Computed values

crystal; space group; system; measured; functional; remark; result
CuIn; P6/mmm; -; -; hybrid DFT (HSE06); -; lowest zone-centre optic mode frequency (negative when imaginary) 51.70 cm-1
AgN₂Te; P-1; -; -; rVV10; -; average volume per atom 26.0 Å3/atom
SnCuS₂; Pmna; -; -; DFT (r2SCAN); -; "density 5.096 g/cm3; average nearest-neighbour interatomic distance 2.436 Å; unit-cell edge length a 6.851 Å; unit cell dimension b 6.213 Å; lattice constant c 3.772 Å; average distance from the Sn site to its 4 nearest neighbors 2.637 Å"
Sb₂Ge₂O₇; C2/m; pressure: 12 GPa; -; DFT (r2SCAN); -; average volume per atom 11.5 Å3/atom
La₂YGa; P4/mmm; lattice fixed to that of La₂YSn; -; DFT (r2SCAN); doubtful; density of states N(E) averaged over approximately E_F ± 0.2 eV 0.978 states/eV per atom
GeSc₂Se₄; R3m; -; -; optB88-vdW; -; average volume per atom 25.1 Å3/atom
Ni₄Ag₄Ge; I4/mmm; -; -; PBEsol+SOC; -; net spin moment 0.08 Bohr magnetons per atom
CaVB₄; P6/mmm; -; -; hybrid DFT (HSE06); -; theoretical bandgap 0.00 eV
Ti2RuRh; Fm-3m; -; -; MS-PBEl; -; average volume per atom 14.6 Å3/atom
Ba₂Ag₂Bi₂Se₅S; Pm; -; -; PBEsol+D3; -; theoretical bandgap 0.66 eV
BiSAt; P2₁/m; -; -; r2SCAN+D3(BJ)+SOC; -; average volume per atom 36.4 Å3/atom
YSbO₄; Cmmm; -; -; DFT (r2SCAN); -; "hole effective mass m_h* harmonically averaged over directions 1.995 mₑ; shear modulus (VRH average) 81.27 GPa; VRH-averaged elastic modulus E 211.1 GPa; Poisson's ratio (Hill) 0.299; polycrystalline longitudinal elastic wave velocity v_l 7.041 km/s"
Ti₂ZrNi₄Sb₄; I-42m; -; -; hybrid DFT (HSE06); -; ΔE_f -0.71 eV/atom
Ti₂TaGe; Fm-3m; -; -; DFT (PBEsol); -; average volume per atom 15.7 Å3/atom
D019 Fe₃Sn; -; -; volume = 13.98 Å³/atom (diffraction); DFT (r2SCAN); -; average volume per atom 14.2 Å3/atom
Pb₄CdTe₅; I4/mmm; -; -; optB88-vdW; -; average volume per atom 35.2 Å3/atom
SbO₂At; Cmcm; under biaxial strain of +1% in the (001) plane; -; optB88-vdW; doubtful: it relaxed to a cell whose proportions differ from the given one's by over 8%; "density of states N(E) averaged over approximately E_F ± 0.2 eV 0.612 states/eV per atom; E(ε) − E(0) 1.198 meV atom⁻¹; average of the two in-plane principal stresses (tension taken as positive) 0.750 GPa"
ordered In₀.₈Ga₀.₂P; Imm2; -; -; DFT (r2SCAN); -; ΔE_f -0.39 eV/atom
Cd7S4Se3; R3m; -; -; DFT (PBEsol); -; θ_D from elastic constants 200.2 K
Ti₂VBi; P4/mmm; -; -; WC; -; density of states N(E) averaged over approximately E_F ± 0.4 eV 0.973 states/eV per atom
gamma-Sr₂GeSe₄; -; under biaxial strain of -1.5% in the (001) plane; unstrained Sr2GeSe4 (Ama2): volume = 28.70 Å³/atom (diffraction); PET-OMAD-S (machine-learned potential); -; average volume per atom 27.6 Å3/atom
CaMgAgLa; Imm2; -; -; DFT (PBEsol); -; theoretical bandgap 0.00 eV
GaBr2I; P63/mmc; -; -; DFT (LDA); doubtful: it relaxed to a cell whose proportions differ from the given one's by over 8%; theoretical direct gap E_g,dir 0.625 eV
ordered Zr₂Se₀.₅S₀.₅; P-6m2; -; -; DFT (r2SCAN); -; theoretical bandgap 0.00 eV
Se₂S; C2; under biaxial strain of -1.2% in the (010) plane; -; r2SCAN+D3(BJ); -; "E(ε) − E(0) 1.538 meV atom⁻¹; average of the two in-plane principal stresses (tension taken as positive) -0.755 GPa"
Nb₂AlN; R-3m; -; -; SevenNet-0 (machine-learned potential); doubtful: it relaxed to a cell whose proportions differ from the given one's by over 8%; bulk modulus K 193 GPa
Be₅Pt; F-43m; under biaxial strain of -3.6% in the (001) plane, other dimensions fixed; -; HSE12; -; theoretical direct gap E_g,dir 1.187 eV
Hf₈Co₂MgAg; I4/mmm; -; -; PET-OMat-S (machine-learned potential); -; average volume per atom 19.6 Å3/atom
TaMo₃Au₂; Amm2; -; -; MN15-L; -; density of states N(E) averaged over approximately E_F ± 0.4 eV 0.687 states/eV per atom
K2PtSb2; Cmcm; -; -; DFT (PBEsol); doubtful: the gap is so narrow that the bands may be crossed or inverted; theoretical bandgap 0.03 eV
Ba2OsBiO6; R-3; +0.75% uniaxial strain along [1-100]; -; r2SCAN+D3(BJ); not the ground state; net spin moment 0.30 Bohr magnetons per atom
Ra₂LaBiO₆; R-3; -; -; SOGGA; -; average volume per atom 17.2 Å3/atom